First-principles data

formula & symmetry & system & method & remark & V/N [Å³/atom] & experiment \\
\hline
B1 P2 Sb1 & No. 160 & under 4.5 GPa pressure & AM05 & - & 16.7 & - \\
SbAlO3 & P4mm & - & rev-vdW-DF2 & - & 11.5 & - \\
HfSn3O8 & Pmmm & - & PBEsol & - & 10.9 & - \\
ordered Ba0.5Sr0.5TiO3 & No. 38 & - & PBE & - & 12.9 & - \\
ordered Mg0.25Cd0.375Zn0.375O & No. 156 & -1.2% biaxial strain parallel to (11-20) & PBEsol & - & 13.3 & - \\
InGaN2 & R3m & -2.4% biaxial strain in the (0001) plane & PBE & - & 13.4 & - \\
Bi1 O3 Ru1 & No. 161 & - & PBEsol & - & 11.8 & - \\
F8 Mn1 Na5 & No. 12 & - & PBE+U & - & 15.0 & - \\
ordered Hg0.5Zn0.5Se & No. 156 & +1% biaxial strain parallel to (0001) & Stillinger-Weber (force field) & - & 25.6 & - \\
C1 Co1 Fe1 Te1 & No. 31 & - & PBEsol & - & 13.2 & - \\
GaAlBi2 & P-4m2 & - & LDA & - & 31.5 & - \\
ordered SrHf0.5Ti0.5O3 & No. 123 & - & PBE & - & 13.2 & - \\
Pb1 Se2 Ta1 & No. 187 & - & PBE & - & 25.0 & volume 23.96 Å³/atom (diffraction) \\
Pb1 Sn1 & No. 166 & -3% biaxial strain parallel to (10-10) & MACE-MPA-0 (machine-learned potential) & - & 29.3 & - \\
Ga3 In1 N6 Sc2 & No. 6 & +2% biaxial strain parallel to (001) & PET-OMAD-S (machine-learned potential) & - & 10.9 & - \\
CdZnO2 & P3m1 & - & MACE-MPA-0+D3(BJ) (machine-learned potential) & - & 14.2 & - \\
Hg1 Pb1 S2 & No. 160 & - & rev-vdW-DF2 & - & 27.2 & - \\
FeCoPt2 & Fm-3m & - & PBEsol & not the ground state & 13.3 & - \\
paraelectric LiNbO3 & - & - & MACE-MPA-0 (machine-learned potential) & - & 11.2 & volume 10.29 Å³/atom (diffraction) \\
ordered GeS0.2Te0.8 & No. 139 & - & PET-MAD-S 1.6 (machine-learned potential) & - & 25.4 & - \\
ordered PbHf0.5Zr0.5O3 & No. 107 & +1% biaxial strain parallel to (110) & PET-OMat-S (machine-learned potential) & - & 14.9 & - \\
ordered Sn0.25Si0.25Ge0.5 & No. 122 & uniaxially strained by -1% along [001] & PBE & - & 25.4 & - \\
Co12 In1 Ni10 Si6 & No. 216 & - & PBE & - & 11.9 & - \\
O3 Si1 Zn1 & No. 72 & initial space group: Ibam & SevenNet-0 (machine-learned potential) & - & 14.4 & O3 Si1 Zn1 (C2/c): volume 11.05 Å³/atom (diffraction) \\